Calculations on the (001) surface plane of gamma-FeLiO2 (t_film = 4.2 Å) with rigid-ion Morse (force field) (remark: not the ground state) yield an E_surf of 2.2 J/m2.

Calculations on a slab cut parallel to the (001) plane of ClNa (thickness ≈ 14 Å, Li substituted for the outermost Na) with r2SCAN meta-GGA yield an ionization potential of 7.5 eV.

Calculations on a 2D sheet of alpha-GaTe (2-layer stack) with DFT-LDA yield a conduction-band effective mass of 0.24 m_0.

Calculations on a sheet of InAlSeTe with WC (remark: doubtful) yield an electron affinity χ of 4.4 eV.

With GGA-PBE, we obtain for a neutral Se-on-Te antisite (next to 1 Ti and 2 Zr) in a sheet of Se2Te2TiZr (36-atom host supercell, chemical potentials taken from the elemental phases) a ΔEf of -0.6 eV.

With MACE-MPA-0 (machine-learned potential), we obtain for LaZn2 (space group Imma) an atomic volume of 23 Å^3/atom. When it is measured, the volume is 23.00 Å³/atom (diffraction).

Calculations on a neutral Ge vacancy (site 2 of 2) in Ti4Pt4Ge3Si (space group Amm2) (24-atom cell, from the pure elements) with PET-OMat-S (machine-learned potential) yield a ΔEf of 3.5 eV.

With HSE03, we obtain for HgSe2Zn (space group P3m1) a computed electronic band gap of 0.6 eV.